{"formula": "tetragonal VSr2Ge2O8", "sg": "P4bm, No. 100", "xc": "r2SCAN meta-GGA", "magnetic moment per atom [μB per atom]": 0.08}
{"formula": "rock salt GaP", "xc": "DFT (PBEsol)", "E_form [eV per atom]": -0.06, "experiment": "GaP (sphalerite, F-43m): formation enthalpy -24.8 kcal/mol (298 K, from cell with red phosphorus, emf)"}
{"formula": "CdZnO2", "sg": "P-4m2", "xc": "MACE-MPA-0 (machine-learned potential)", "volume per atom [Å^3/atom]": 14.5}
{"formula": "tetragonal Ni2CN", "sg": "P4/mmm, No. 123", "xc": "vdW-DF-C09", "elastic Debye temperature θD [K]": 543.2}
{"formula": "2H-WSe2", "sg": "P63/mmc, No. 194", "case": "uniaxial [0001] strain of -1.5%", "xc": "PBE+D3(BJ)", "calculated energy band gap [eV]": 0.79, "experiment": "unstrained WSe2 (2H, P63/mmc): band gap 1.2 eV (bulk, indirect)"}
{"formula": "tetragonal Ti2ZrBa3O9", "sg": "P4mm, No. 99", "case": "+2.25% equibiaxial strain in (001)", "xc": "DFT (PBEsol)", "out-of-plane strain normal to (001) [%]": -1.646}
{"formula": "trigonal ScIn5N6", "sg": "P31m, No. 157", "case": "in the In5AlN6 lattice", "xc": "HSE06 hybrid DFT", "calculated lowest direct band-gap energy E_dir [eV]": 1.829}
{"formula": "hexagonal NaO", "sg": "P-62m, No. 189", "case": "-2.4% equibiaxial strain in (11-20)", "xc": "DFT (PBE)", "remark": "without LO-TO splitting", "highest phonon wavenumber at q = 0 (without LO–TO splitting) [1/cm]": 847, "experiment": "unstrained NaO (P-62m): highest zone-centre phonon 794 cm⁻¹ (powder, Raman)"}
{"formula": "cubic Zr4C3N", "sg": "Pm-3m, No. 221", "case": "in the Ti4C3N lattice", "xc": "DFT (PBEsol)", "Hill-averaged shear modulus GH [GPa]": 288.4, "E_VRH [GPa]": 746.2, "c11 [GPa]": 1301, "c12 [GPa]": 253.1, "c44 [GPa]": 189.0}
{"formula": "Ni2In-type CoMnGe", "case": "+1.6% equibiaxial strain in (0001)", "xc": "SevenNet-l3i5 (machine-learned potential)", "ΔE vs. the undeformed cell [meV/atom]": 6.628, "half-trace of the in-plane stress tensor (compression negative) [GPa]": 5.110}
{"formula": "tetragonal MnNaAs", "sg": "P4/nmm, No. 129", "case": "-1.2% equibiaxial strain in (110)", "xc": "DFT-LDA", "maximum atom-resolved spin moment [μB]": 3.631, "ΔE vs. the undeformed cell [meV/atom]": 1.745, "half-trace of the in-plane stress tensor (compression negative) [GPa]": -1.304, "experiment": "unstrained MnNaAs (tetragonal Cu2Sb-type, P4/nmm): ordered moment 4 μB (powder, for Mn, neutron diffraction)"}
{"formula": "monoclinic Cr3Hf4N7", "sg": "C2/m, No. 12", "xc": "r2SCAN meta-GGA", "electronic density of states near the Fermi level (within about 0.4 eV) [states/eV per atom]": 0.273, "spin polarisation near the Fermi level [%]": 10.50, "maximum atom-resolved spin moment [μB]": 3.069}
{"formula": "6H-SiC", "sg": "P63mc", "case": "-2% biaxial strain in the (0001) plane", "xc": "DFT (PBEsol)", "directionally averaged hole effective mass (harmonic mean) [m₀]": 0.737, "half-trace of the in-plane stress tensor (compression negative) [GPa]": -12.94, "experiment": "SiC (6H, P63mc): hole mass 1 m_e (p-type, Hall measurements)"}
{"formula": "hexagonal ordered GaTe0.5Se0.5", "sg": "P-6m2, No. 187", "xc": "PBE+D3(BJ)", "volume per atom [Å^3/atom]": 27.3}
{"formula": "Nb4VSe8", "sg": "P63/mmc", "xc": "DFT (PBEsol)", "electronic density of states near the Fermi level (within about 0.4 eV) [states/eV per atom]": 0.408, "spin polarisation near the Fermi level [%]": 29.96, "maximum atom-resolved spin moment [μB]": 1.540}
{"formula": "tetragonal ordered SrZr0.5Ti0.5O3", "sg": "I4/m, No. 87", "case": "ε_biax = +3% in the (110) plane, all other strains zero", "xc": "DFT (PBEsol)", "mean nearest-neighbour distance [Å]": 2.137, "shortest center-to-vertex distance in the O coordination polyhedron [Å]": 1.951, "largest O–ligand distance in the first coordination shell [Å]": 2.132}